Computed values

Q: What does GGA-PBEsol give for a (110)-oriented surface of cubic Ba2LiOsO6 (Fm-3m, No. 225) (8.6 Å thick)?
A: The surface energy is 0.68 J/m2.

Task: estimate the GW (G0W0 from PBE) result for trigonal PbAs2O6 (P-31m, No. 162).
Answer: calculated band gap 3.97 eV

Task: estimate the GGA-PBEsol result for a (11-20)-oriented surface of hexagonal HfTiN2 (P-6m2, No. 187) (7.6 Å thick).
Answer: surface energy 2.94 J/m2

Q: What does LDA give for Al3GaTe2SeS (P3m1)?
A: The mean electron effective mass is 0.43 m_e.

Q: What does PBE+D3(BJ) give for a sheet of monoclinic Sb4SSeTe4 (Pm, No. 6) (2 monolayers) (remark: doubtful)?
A: The electron affinity is 5.09 eV.

Task: estimate the GGA-PBEsol result for the point defect B_N (next to 4 Nb and 2 Ti) in tetragonal TiNbCN (I-4m2, No. 119) (25% B substitution).
Answer: density of states within about 0.4 eV of the Fermi level 0.329 states/eV per atom

Q: What does PET-MAD-S 1.6+D3(BJ) (machine-learned potential) give for trigonal Cd8TeSe7 (P3m1, No. 156)?
A: The bulk modulus is 48 GPa.

Q: What does HSE06@PBE give for the neutral point defect V_O (next to 2 Mg and 2 Zn) in tetragonal MgZn2O3 (I-4m2, No. 119) (simulation box of 30 atoms)?
A: The calculated widest gap near the Fermi level is 2.919 eV and the calculated gap between filled and empty levels is 2.919 eV.
Measurements on MgZn2O3 (alloy, P63mc) find a band gap of 3.99 eV (film, optical transmission).

Q: What does PET-OMAD-S+D3(BJ) (machine-learned potential) give for a sheet of rhombohedral InGaSe2 (R3m, No. 160) (3 monolayers)?
A: The cleavage energy is 0.50 J/m2.

Q: What does r2SCAN+D4 give for a (110)-oriented surface of zinc-blende BeTe (17.8 Å thick)?
A: The surface energy is 0.55 J/m2.

Q: What does PBE+D3(BJ) give for the point defect C_N (site 3 of 4) in trigonal Ga3AlN4 (P3m1, No. 156) (site fraction 1/16) (remark: doubtful)?
A: The net spin moment of the cell is 0.449 μB and the largest spin moment on one atom is 0.266 μB.

Task: estimate the r²SCAN result for Ge substituting for Si (site 4 of 4) in TiTaSi4 (Amm2) (8.33% Ge).
Answer: lattice constant a 3.583 Å, lattice constant b 3.545 Å, lattice constant c 13.81 Å, mean distance from the doped site to its 8 nearest neighbours 2.616 Å and change in volume per atom 1.146 %

Q: What does LDA give for the point defect O_N (next to 1 B) in trigonal GaAlB2N4 (P3m1, No. 156) (site fraction 1/16)?
A: The substitution energy is -0.59 eV.

Task: estimate the GGA-PBEsol result for a (11-20)-oriented surface of rhombohedral CdGa4As4S (R3m, No. 160) (8.0 Å thick).
Answer: electron affinity 3.95 eV

Task: estimate the SevenNet-0 (machine-learned potential) result for the neutral point defect Pt_Ti (site 1 of 2) in tetragonal Ti2Pt2SiGe (P-4m2, No. 115) (24-atom host supercell, chemical potentials taken from the elemental phases).
Answer: formation energy 2.23 eV

Q: What does optB86b-vdW give for a (11-20)-oriented surface of trigonal CoCuAl3 (P3m1, No. 156) (8.1 Å thick)?
A: The density of states within about 0.2 eV of the Fermi level is 0.473 states/eV per atom.